According to r²SCAN, tetragonal BaOPb3 (P4/nmm) has a total magnetic moment per atom of 0.00 Bohr magnetons per atom.
According to r²SCAN, orthorhombic Cs2Cu5LiSe6 (Pmn21) has a volume per atom of 23.2 A^3/atom.
According to r²SCAN+U, monoclinic LiNiO2 (C2/m) has a calculated VBM–CBM gap of 0.64 eV. Experiment gives LiNiO2 (R-3m) a band gap of 0.4 eV (powder).
According to r²SCAN+rVV10, monoclinic As4Cd4Si (P21) (spin-restricted) has a volume per atom of 24.3 A^3/atom.
At the phonons at Γ and the response to a field (r²SCAN+rVV10) level, orthorhombic INSeSnTh (Pmmn) (temperature: 600, bands: hse06, carriers: holes, doping: 19) shows a ħω_po of 23 meV.
According to r²SCAN+rVV10, orthorhombic HgS (Pnma) (temperature: 900, phases: crystal) has an AIMD crystal volume at 900 K of 25.84 A^3/atom.
According to G₀W₀@r²SCAN, hexagonal F3Sn (P6/mmm) has a G0W0/r2SCAN relative band narrowing at EF of 1 %, an occupied bandwidth from G₀W₀ on top of r²SCAN of 3.35 eV and a Fermi-level renormalisation factor Z from single-shot GW on r²SCAN of 0.58.
At the HSE level, rhombohedral Ge3InTe (R-3m) (carriers: both) shows a smallest HSE06 direct gap between the first and second conduction bands near the band edge (up to 5 eV) of 0.33 eV, a minimum effective mass of holes over all directions at the HSE06 level of 0.09 mₑ, a HSE06 hole effective mass along the heaviest direction of 0.94 mₑ, an assured HSE06 hole DOS effective mass of 0.51 mₑ, a hole Fermi surface complexity factor (HSE06) of 3.3 and an assured hole complexity factor calculated with the HSE06 hybrid functional of 3.3.
At the HSE06+D3 level, monoclinic AsCsS (C2/m) shows a formation enthalpy of -0.69 eV/atom.
According to GGA-PBEsol, rhombohedral MoNbTiV3 (R3m) has a formation enthalpy of -0.04 eV/atom.
At the r²SCAN+rVV10 level, InSiPSe (P63mc) shows a formation enthalpy of -0.27 eV/atom.
According to Boltzmann equation in PET-MAD, on a structure that the potential relaxed and DFT didn't, monoclinic C3Sc10Se9 (C2/m) (temperature: 300) has a relative weight of the Wigner coherence term in κ_lat at room temperature (BTE with an ML interatomic potential) of 11.07 %, a four-phonon scattering rate normalized to the total rate for heat-carrying phonons at room temperature (BTE with MLP force constants) of 4.9 %, a mean free path above which phonons carry half of the heat at room temperature (Boltzmann transport, machine-learned potential) of 32.1 nm, an aa component of the lattice thermal conductivity tensor at room temperature (phonon Boltzmann equation, ML interatomic potential) of 3.54 W m-1 K-1, a phononic thermal conductivity κph parallel to the crystallographic b axis at room temperature from the BTE with a machine learning potential (MLP) of 3.10 W m-1 K-1 and a κL,c(300 K) from MLIP + phonon BTE of 3.75 W m-1 K-1.
According to HSEsol, MgCd3Si4P8 (P1) has a formation enthalpy of -0.32 eV/atom.
According to perturbation theory (r²SCAN), Ag3AuIn2Ga2Te8 (P2) has a high-frequency dielectric constant used as input to AMSET of 11.1.
According to HSEsol, Lu2MgAu2Se5 (P3m1) (remark: without LO-TO splitting) has a highest optical phonon frequency at Γ of 306 cm⁻¹.
According to r²SCAN, FeB-type BHf(001) surface (Pnma) has a surface energy per unit area of 2.60 J m-2.
At the GGA-PBEsol level, hexagonal InN2Y2Zr (P63/mmc) shows a shear modulus μ of 79 GPa and an elastic modulus (E) of 195 GPa.
At the r²SCAN, of the electrons alone, at long wavelengths level, tetragonal BaF5Sb (P4/nmm) shows a birefringence Δn of 0.052 and an index of refraction (n) of 1.615.
At the r²SCAN+rVV10 level, rhombohedral N2ScTi (R-3m) shows a transparency bandwidth above the lowest plasmon energy of 0.00 eV, a spectral bandwidth of optical hyperbolicity of 0.00 eV, a C* of 6, a L* colour parameter of 51, a colour coordinate a* of 6 and a yellowness (b*) of 2.
At the anisotropic Eliashberg theory in r²SCAN level, rhombohedral AlDy2Ir3 (R-3m) shows an anisotropic Migdal–Eliashberg critical temperature Tc calculated with r²SCAN of 0.1 K.
At the r²SCAN level, cubic Ba2GaNbO6 (Fm-3m) shows a volume per atom of 13.1 A^3/atom.
At the r²SCAN level, monoclinic N12Sc7Ti4(201) surface (C2/m) shows a surface energy per unit area of 1.25 J m-2.
At the r²SCAN level, rhombohedral B12Mo2Nb3(11-26) surface (R-3m) shows a work function Φ of 4.62 eV.
At the r²SCAN level, orthorhombic B2TaTi (Amm2) shows a total magnetic moment per atom of 0.00 Bohr magnetons per atom.